Calculated properties

Task: estimate the r²SCAN result for Pd2GeSi (Pmn21) (remark: doubtful).
Answer: DOS within ~0.2 eV of EF 0.237 states/eV per atom

Task: estimate the PET-OMAD-S (machine-learned potential) result for Au5Ag2 (R-3m, rhombohedral) (+1.5% biaxial strain in the (0001) plane).
Answer: total energy per atom referenced to zero strain 3.594 meV atom⁻¹ and average in-plane normal stress (+ tensile, − compressive) 2.193 GPa

Q: What does GGA-PBE give for Ni2CN (P4/mmm) (on the lattice of V2CN) (remark: without LO-TO splitting)?
A: The ω_max(Γ) is 112 cm⁻¹.

Task: estimate the r²SCAN result for MnVO2F2 (Ama2, orthorhombic).
Answer: net magnetic moment μ 1.00 μB/atom

Task: estimate the rev-vdW-DF2 result for Pt3TeSSe4 (Cm, monoclinic) (at 2 GPa).
Answer: mean atomic volume 20.4 Å³/atom

Q: What does LDA give for ordered WSe0.5Te1.5 (P3m1, trigonal) (at 4.5 GPa) (remark: without LO-TO splitting)?
A: The ω_max(Γ) is 286 cm⁻¹.

Measurements on NbO2 (rutile type, P42/mnm) at ambient pressure find a = 4.84, c = 2.99 Å (powder) and a density of 5.9 g/cm³.
Task: estimate the r²SCAN result for rutile niobium dioxide (at 8 GPa).
Answer: length of lattice vector a 4.901 Å, c lattice constant 2.855 Å, volumetric mass density 6.048 g/cm3, nearest-neighbor distance averaged over all atoms 1.981 Å, min. Nb–1NN distance 1.981 Å and d_max from Nb to its first coordination shell 2.060 Å

Task: estimate the GGA-PBEsol result for CoAgCu2 (Pmm2, orthorhombic) (-0.8% uniaxial strain along [001]) (remark: doubtful).
Answer: tension-positive uniaxial stress -1.237 GPa

Q: What does GGA-PBE give for Ga2AlN3 (P3m1, trigonal) (at 12 GPa)?
A: The volumetric strain is -5.748 %.

Q: What does GGA-PBEsol give for LaAg2 (P6/mmm)?
A: The formation energy per atom is -0.27 eV atom⁻¹.

Task: estimate the GGA-PBEsol result for BaTi2SnO6 (P4/mmm, tetragonal).
Answer: mean atomic volume 12.2 Å³/atom

Task: estimate the rVV10 result for TiSnS4 (P2/m) (on the lattice of HfSnS4) (remark: without LO-TO splitting).
Answer: ω_max(Γ) 305 cm⁻¹

Q: What does PBE+U give for K2NiF4-type C2S (I4/mmm, tetragonal)?
A: The calculated band gap Eg is 4.37 eV.

Q: What does GGA-PBEsol give for IrRhCo2 (Cm) (+2% uniaxial strain along [010])?
A: The length of lattice vector a is 8.564 Å, the cell length b is 2.675 Å, the c lattice constant is 4.372 Å, the volumetric mass density is 13.97 g/cm3, the nearest-neighbor distance averaged over all atoms is 2.525 Å and the min. Rh–1NN distance is 2.531 Å.

Q: What does GGA-PBEsol give for Sc3TaO7 (C2221) (+1.6% biaxial strain in the (010) plane)?
A: The electron effective mass is 1.41 m₀.

Q: What does MACE-MPA-0 (machine-learned potential) give for Pt6AgIn (P4/mmm, tetragonal) (+2% biaxial strain in the (110) plane)?
A: The mean atomic volume is 16.6 Å³/atom.

Q: What does vdW-DF-C09 give for ordered Mg0.5Zn0.5S0.5Se0.5 (P3m1, trigonal) (-0.8% uniaxial strain along [0001])?
A: The total energy per atom referenced to zero strain is 0.350 meV atom⁻¹ and the tension-positive uniaxial stress is -0.598 GPa.

Q: What does MACE-MPA-0 (machine-learned potential) give for CoNi2Si6 (Immm, orthorhombic) (-1% biaxial strain in the (001) plane)?
A: The mean atomic volume is 13.1 Å³/atom.

Task: estimate the RPBE result for Nb4AlTe8 (F-43m, cubic) (remark: doubtful).
Answer: DOS within ~0.4 eV of EF 0.559 states/eV per atom

In the lab, In (I4/mmm) shows a volume of 25.49 Å³/atom (diffraction).
Task: estimate the GGA-PBE result for fcc indium.
Answer: mean atomic volume 27.3 Å³/atom

Experiment gives BiFeO3 (R3c) an ordered moment of 3.9 μB (for Fe, give or take 0.2, including the spin that spreads onto neighbouring oxygen, at 5 K, by inelastic neutron scattering, on a single crystal).
Task: estimate the WC result for rhombohedral BiFeO3 (R3c) (+2.4% biaxial strain in the (0001) plane).
Answer: directional harmonic mean hole mass ⟨1/mh*⟩⁻¹ 3.244 m₀ and largest atomic spin magnetic moment 3.591 μB

Experimentally, unstrained Na2Zn2O3 (P21/c) has a volume of 12.91 Å³/atom (diffraction).
Q: What does PET-OMat-S+D3(BJ) (machine-learned potential) give for Na2Zn2O3 (P43212) (-1% biaxial strain in the (100) plane)?
A: The mean atomic volume is 12.8 Å³/atom.

Task: estimate the GGA-PBE result for Sc2InN3 (P-3m1, trigonal).
Answer: mean atomic volume 12.0 Å³/atom

Task: estimate the SevenNet-0 (machine-learned potential) result for ordered PbHf0.5Zr0.5O3 (I4/m, tetragonal) (remark: without LO-TO splitting).
Answer: ω_max(Γ) 767 cm⁻¹

In experiments on NbN (P63/mmc), a = 2.968, c = 5.535 Å (δ', anti-NiAs type, nominal formula, NbNx). In experiments on NbN (phase not stated), the density is 8.4 g/cm³ (298 K).
Task: estimate the GGA-PBE result for delta′-NbN (P63/mmc).
Answer: volumetric mass density 8.134 g/cm3, nearest-neighbor distance averaged over all atoms 2.239 Å, length of lattice vector a 2.933 Å, c lattice constant 5.858 Å and shortest interatomic distance involving Nb 2.239 Å

Task: estimate the SCAN result for Sr2TiPbO6 (P4/mmm, tetragonal).
Answer: electron effective mass 0.22 m₀

Q: What does GGA-PBE give for Lu2NiAlO6 (P4/mmm, tetragonal) (at 4.5 GPa) (remark: doubtful)?
A: The largest atomic spin magnetic moment is 0.322 μB.

Experiment gives Rh (Fm-3m) a volume of 13.75 Å³/atom (diffraction).
Q: What does GGA-PBE give for face-centered cubic metallic rhodium?
A: The mean atomic volume is 14.0 Å³/atom.

Task: estimate the WC result for Si6O (P-31c) (remark: doubtful: it includes the strain energy of another functional's geometry).
Answer: formation energy per atom 0.08 eV atom⁻¹

Task: estimate the SevenNet-l3i5+D3(BJ) (machine-learned potential) result for ordered Sc0.5In0.5N (C2/m, monoclinic) (-0.8% uniaxial strain along [001]).
Answer: total energy per atom referenced to zero strain 0.570 meV atom⁻¹ and tension-positive uniaxial stress -1.901 GPa

Q: What does LDA give for InBN2 (P-4m2, tetragonal)?
A: The elastic stiffness c13 is 162.2 GPa, the elastic stiffness c33 is 448.7 GPa, the elastic stiffness c44 is 128.3 GPa, the isotropic Poisson ratio (VRH) is 0.275, the polycrystalline P-wave velocity is 7.740 km/s and the polycrystalline shear wave velocity is 4.312 km/s.

Q: What does rev-vdW-DF2 give for Co2OF2 (C2/m, monoclinic)?
A: The volumetric mass density is 4.006 g/cm3, the nearest-neighbor distance averaged over all atoms is 1.894 Å, the length of lattice vector a is 9.687 Å, the cell length b is 5.997 Å, the c lattice constant is 5.027 Å and the lattice parameter β (conventional cell) is 102.6 degrees.